Computed values

GGA-PBEsol gives tetragonal Zr3Rh2Cu (P4/mmm) a calculated band gap of 0.00 eV.
DD-RSH-CAM gives tetragonal ordered Rb0.5K1.5S (P-4m2) a calculated band gap of 4.36 eV.
LDA+SOC predicts that tetragonal Zn2Ag2Al (I4/mmm) has a calculated band gap of 0.00 eV.
HSE06 predicts that TiGeO4 (Pmn21) has a calculated band gap of 3.32 eV.
HSE06 predicts that hexagonal MgGeN2 (P6_3/mmc) has a calculated band gap of 1.33 eV. In experiments on MgGeN2 (Pna21), the band gap is 4.28 eV (film, optical transmittance).
r²SCAN gives trigonal YSc5N6 (P-3m1) a calculated band gap of 0.32 eV.
LDA predicts that trigonal Hf2TiS6 (P-3m1) (-2% biaxial strain in the (0001) plane) has a calculated band gap of 0.18 eV.
HSE06 gives CaZn3W4O16 (P2) a calculated band gap of 4.60 eV.
DD-RSH-CAM gives triclinic ScAsS3Se (P1) (on the lattice of GaAsS3Se) a calculated band gap of 2.45 eV.
GGA-PBEsol gives MgSiO3 post-perovskite (+1% uniaxial strain along [010]) a calculated band gap of 4.85 eV. In experiments on unstrained MgSiO3 (enstatite, Pbca), the band gap is 8.8 eV (300 K, normal-incidence specular reflectance).
GW (G₀W₀@HSE06) gives ferroelectric LiNbO3 (R3c) (+0.5% biaxial strain in the (11-20) plane) a calculated band gap of 5.67 eV. Measurements on unstrained LiNbO3 (trigonal, R3c) find a band gap of 4.0 eV.
HSE06 predicts that zinc-blende Sn0.5Ge0.5 has a calculated band gap of 0.00 eV.